formula	symmetry	case	theory	remark	result	expt.
rhombohedral Hf$_2$ZrTi$_2$N$_5$	#160	+1.5% biaxial strain in the (0001) plane, other dimensions held	DFT (LDA)	-	average DOS within approximately ±0.2 eV of the Fermi level 0.349 states/eV per atom; strain energy E$_s$ 9.681 meV atom⁻¹; direction-averaged in-plane stress σ$_{ip}$ (positive for tension) 9.609 GPa	-
monoclinic CoNi$_3$Si$_8$	#12	+0.75% biaxial strain in the (010) plane	MACE-MPA-0 (machine-learned potential)	-	volume 13 Å³/atom	-
MgZn2-type TiZn$_2$	-	+3% biaxial strain in the (0001) plane	PET-OMat-S (machine-learned potential)	-	strain energy E$_s$ 15.23 meV atom⁻¹; direction-averaged in-plane stress σ$_{ip}$ (positive for tension) 5.081 GPa	-
monoclinic Cd$_3$SeTe$_2$	#8	-0.5% uniaxial strain along [001]	MACE-MPA-0 (machine-learned potential)	-	volume 34 Å³/atom	-
rhombohedral manganese monoselenide	#166	at 4 GPa	LAK	-	max. atomic spin moment m$_s$ 4.326 Bohr magnetons	-
Mo3Fe3GaGe	Pm	on the lattice of Mo3Fe3SnGe	DFT (PBEsol)	-	total magnetic moment per atom 0.8 μB/atom	-
orthorhombic tin(II) oxide	#31	+1% uniaxial strain along [001]	PBE+D3(BJ)	-	unit-cell edge length a 3.342 angstrom; b lattice parameter 5.701 angstrom; mass density 5.942 g/cm^3; ⟨d$_{NN}$⟩ 2.148 angstrom; smallest first-neighbour distance of oxygen 2.148 angstrom; maximum distance from O to its first-shell neighbors 2.160 angstrom	unstrained SnO (P4/nmm): density = 6.45 g/cm³ (given as specific gravity)
wurtzite magnesium selenide	#186	-	vdW-DF-cx	-	lowest optical-branch frequency at the BZ center (negative for an imaginary mode) 52.97 1/cm	-
orthorhombic Pb$_2$TiSnO$_6$	#25	-	DFT (r2SCAN)	-	ΔH$_f$ -2.1 eV/atom	-
orthorhombic InAlPAs	#25	+3% shear strain between [100] and [001]	DFT (PBEsol)	-	lowest optical-branch frequency at the BZ center (negative for an imaginary mode) 76.51 1/cm	-
Fe2PtPd	Cmmm	-	DFT (PBEsol)	-	volume 13 Å³/atom	-
tetragonal potassium scandium tetrafluoride	#119	-	DFT (LDA)	-	electron band mass 2.44 mₑ	-
SbGaP2	Pmmn	-	DFT (PBEsol)	doubtful	average DOS within approximately ±0.2 eV of the Fermi level 0.336 states/eV per atom	-
cubic GdPt$_4$In	#216	+1.5% biaxial strain in the (001) plane	CHGNet 0.3.0 (machine-learned potential)	-	volume 19 Å³/atom	-
trigonal BaSrVSnO$_6$	#156	-	MACE-MPA-0 (machine-learned potential)	without LO-TO splitting	highest Γ-point phonon frequency 633 1/cm	-
MgCo6P4	P-6m2	+1% uniaxial strain along [0001]	PET-OMAD-S (machine-learned potential)	-	volume 11 Å³/atom	unstrained MgCo6P4 (P-6m2): volume = 11.62 Å³/atom (diffraction)
SnGeN2	Ima2	-3% biaxial strain in the (010) plane	DFT (PBEsol)	-	harmonic average of the effective mass of holes over crystal directions 0.574 mₑ	-
3C-SiC	F-43m	-3% biaxial strain in the (110) plane	PET-OMat-S (machine-learned potential)	-	strain energy E$_s$ 33.46 meV atom⁻¹; direction-averaged in-plane stress σ$_{ip}$ (positive for tension) -17.82 GPa	-
LaVO3	Pm-3m	-	WC	not the ground state; doubtful	total magnetic moment per atom 0.1 μB/atom	-
hexagonal Ta$_2$CrN$_3$	#189	at 6 GPa	LAK	-	total magnetic moment per atom 0.3 μB/atom	-
trigonal CuBiNF	#156	on the lattice of CuInNF	HSEsol	-	calculated band gap 0.5 eV	-
hexagonal germanium(II) telluride	#194	-	PET-OMAD-S (machine-learned potential)	-	ΔE relative to the B1 phase 62.64 meV atom⁻¹	-
orthorhombic W$_3$Ge$_2$Si$_4$	#42	-0.8% biaxial strain in the (010) plane	PET-MAD-S 1.6 (machine-learned potential)	-	strain energy E$_s$ 3.023 meV atom⁻¹; direction-averaged in-plane stress σ$_{ip}$ (positive for tension) -4.324 GPa	-
hexagonal AlBNP	#187	-	DFT (LDA)	-	C$_{33}$ 33.16 GPa; C$_{44}$ 10.20 GPa	-